Calculated properties

With LDA, we obtain for a freestanding sheet of SnSe2 (bilayer, 180° twist, Se on top of Se) a calculated minimum direct band gap of 0.825 eV.
Calculations on a freestanding sheet of SnTe2 with PBE+D3 yield a calculated band gap of 0.0 eV.
Calculations on a freestanding sheet of PbSe (bilayer, parallel stacking, Pb over Se) with LDA yield a calculated band gap of 0.7 eV.
With HSE06@PBE, we obtain for a freestanding sheet of ordered In0.5Ga0.5S (2L, θ = 180°, S-over-hollow registry) (remark: doubtful) an electron affinity (EA) of 4.0 eV.
Calculations on ZrTaMo (Cmmm) (1/1 superlattice) with PBE yield an average distance between Zr and its 14 nearest neighbours of 3.132 Å.
With PBE+D3(BJ), we obtain for a freestanding sheet of ScSbTe3 (bilayer, parallel stacking, Te over Sb) (remark: doubtful) a valence band maximum below the vacuum level of 3.4 eV.
With EAM (force field), we obtain for PtAu (Cmme) (4/4 superlattice) a volume per atom of 16 Å³ per atom.
With PBE, we obtain for a freestanding sheet of ZrS2 (bilayer, 180° twist, S on top of S) an electron affinity (EA) of 5.5 eV.
With PET-OMat-S (machine-learned potential), we obtain for FePtB2 (Pmc21) a modulus of rigidity (Hill average) of 61.16 GPa, a modulus of elasticity (Hill average) of 167.2 GPa, a Γ-point frequency of the computational cell's topmost phonon branch of 653.7 cm-1, a ν (Hill average) of 0.367, a longitudinal sound velocity vl (polycrystalline) of 4.930 km/s and a speed of sound (shear waves, polycrystal) of 2.260 km/s.
Calculations on half-Heusler MgCuSb with PBEsol yield a density of states within about 0.4 eV of the Fermi energy of 0.150 states/eV per atom.
With HSE06@PBE, we obtain for a sheet of SnSb2Se2Te2 a calculated band gap of 0.5 eV.
With rev-vdW-DF2, we obtain for MnSTe (P2/m) a volumetric mass density of 5.678 g/cm³, a mean nearest-neighbour distance of 2.430 Å, an a-axis length of 6.086 Å, a b-axis length of 3.394 Å, a c of 6.100 Å and a ∠(a, c) of the conventional cell of 95.10 degrees.
Calculations on ordered Al0.25In0.25Ga0.5Sb (Pm) (1/1 superlattice) with PBE (remark: doubtful: it includes the strain energy of another functional's geometry) yield an enthalpy of formation of -0.1 eV per atom.
Calculations on NbCoPtAl (Pmmm) with LDA (VWN) (remark: doubtful: the average over energy may be far from the value at the Fermi level itself, and can even change the other way) yield a density of states within about 0.4 eV of the Fermi energy of 1.056 states/eV per atom.
With SevenNet-0 (machine-learned potential), we obtain for Mn2NiCuBiSb (P-4m2) (2/2 superlattice) a modulus of rigidity (Hill average) of 21.55 GPa, a modulus of elasticity (Hill average) of 59.81 GPa, an elastic constant C11 of 119.8 GPa, an elastic constant C12 of 72.33 GPa, an elastic constant C13 of 74.87 GPa and an elastic constant C33 of 117.3 GPa.
With rev-vdW-DF2, we obtain for a freestanding sheet of BN (2L, θ = 180°, N-over-hollow registry) an a-axis length of 2.510 Å, a mean nearest-neighbour distance of 1.449 Å, a thickness d from the bottommost to the topmost atom of 3.320 Å and a spacing d between monolayer centers in the bilayer of 3.320 Å.
Calculations on a freestanding sheet of CrPCl (bilayer, one layer rotated by 180°, P directly above Cl) with rev-vdW-DF2 yield a max. atomic spin moment ms of 2.348 μ_B and a binding energy per unit area between the two layers of 0.260 J m-2.
With PBE, we obtain for CrMoNi6 (Pmm2) (1/1 superlattice) a net spin moment of 0.2 μB per atom.
With SCAN, we obtain for a freestanding sheet of WTe2 (two monolayers in the same orientation, tellurium above tellurium) an electron affinity (EA) of 3.6 eV.
With PBEsol, we obtain for ordered Cd0.5Hg0.5Se0.25S0.25Te0.5 (Pmm2) (2/2 superlattice) an average distance between Se and its 4 nearest neighbours of 2.675 Å.
Measurements on BaSnO3 (Pm-3m) find a volume of 13.87 Å³/atom (diffraction). With PBE, we obtain for cubic BaSnO3 (Pm-3m) a volume per atom of 15 Å³ per atom.
With PBEsol, we obtain for ordered Ta0.5Nb0.5C (P-3m1) an enthalpy of formation of -0.6 eV per atom.
When WSe2 (P63/mmc) is measured, the static permittivity is 16 (in the basal plane). Calculations on 2H-WSe2 (P63/mmc) with PBE+D3(BJ) yield a static relative permittivity of 13.
With LDA, we obtain for TiTaSiGe (Pmm2) a density of states within about 0.4 eV of the Fermi energy of 0.527 states/eV per atom.